DFT results

We ran DFT-PBEsol on Sr4H4Br3Cl [I4mm] and found that its direction-averaged hole mass mh (harmonic mean) is 0.753 mₑ, its Hill shear modulus is 22.80 GPa, its Young's modulus E in the Hill approximation is 57.22 GPa, its maximum zone-centre vibrational frequency of the computational cell is 937.1 1/cm, its formation energy referenced to the P4/nmm phases of SrHCl and SrHBr is 4.952 meV per atom and its polycrystalline Poisson's ratio ν (Hill average) is 0.255.
We ran Stillinger-Weber (force field) on zinc-blende ZnSe [F-43m] (-0.75% biaxial strain in the (001) plane) and found that its average volume per atom is 22.6 Å³ per atom. In the lab, unstrained ZnSe (F-43m) shows a volume of 22.76 Å³/atom (diffraction).
When tetragonal CsO₂ is calculated with r²SCAN+SOC, the density of states within about 0.2 eV of the Fermi energy is 2.172 states/eV per atom and the average Fermi velocity is 0.886 10⁵ m/s.
When antifluorite Mg₂Si (+1.2% uniaxial strain parallel to [111]) is calculated with DFT-r2SCAN, the average volume per atom is 21.3 Å³ per atom. As measured, unstrained Mg2Si (Fm-3m) has a volume of 21.34 Å³/atom (diffraction).
When ordered In₀.₅Al₀.₅N [R3̄m, no. 166] (at the lattice parameters of ScAlN₂) is calculated with DFT-PBEsol, the calculated energy gap is 2.36 eV. In the lab, In0.5Al0.5N (alloy, wurtzite, P63mc) shows an optical gap of 2.56 eV (film, sputtered on sapphire, degenerate n-type 10^20-10^21 cm-3, Burstein-Moss shifted).
When rock salt ScS (P = 4 GPa) is calculated with DFT-PBEsol, the lattice constant a is 5.089 Å, the mass per unit volume is 3.881 g/cm³, the ⟨dNN⟩ is 2.544 Å, the minimum first-shell distance around S is 2.544 Å, the longest S bond length in the first coordination shell is 2.544 Å and the volumetric change is -3.308 %. When ScS (Fm-3m) at ambient pressure is measured, the density is 3.59 g/cm³ (pycnometry). When ScS (NaCl type, Fm-3m) at ambient pressure is measured, a = 5.19 Å (298 K).
We ran DFT-PBE on 1T-PdTe₂ (-4.5% uniaxial strain parallel to [112̄0]) and found that its average volume per atom is 25.0 Å³ per atom. In the lab, unstrained PdTe2 (P-3m1) shows a volume of 23.90 Å³/atom (113 K, diffraction).
When the Ta-Mo compound TaMo [P4/nmm, no. 129] (at the lattice parameters of WMo) is calculated with DFT-PBEsol, the electrical resistivity at 300 K is 4.0 μΩ cm.
When ordered Cd₀.₅Zn₀.₅Te [P4̄m2, no. 115] is calculated with Stillinger-Weber (force field), the average volume per atom is 31.1 Å³ per atom.
We ran DFT (LDA) on Heusler AlPd₂Sc [Fm3̄m, no. 225] (remark: without LO-TO splitting) and found that its top zone-centre optical mode is 277 1/cm.
We ran DFT-PBEsol on ScY2GaN4 [R-3m] and found that its orientation-averaged phonon thermal conductivity at 300 K is 4.361 W/(m K), its basal-plane (⊥ c) lattice thermal conductivity at T = 300 K is 5.102 W/(m K), its κL along the c axis at 300 K is 2.877 W/(m K), its orientation-averaged phonon thermal conductivity at 300 K for isotopically pure material is 4.365 W/(m K) and its frequency of the lowest Γ-point optical mode (negative values denote imaginary frequencies) is 79.07 1/cm.
We ran DFT-PBEsol on WMoB [P3m1] (on the lattice of WMoC) and found that its calculated energy gap is 0.00 eV.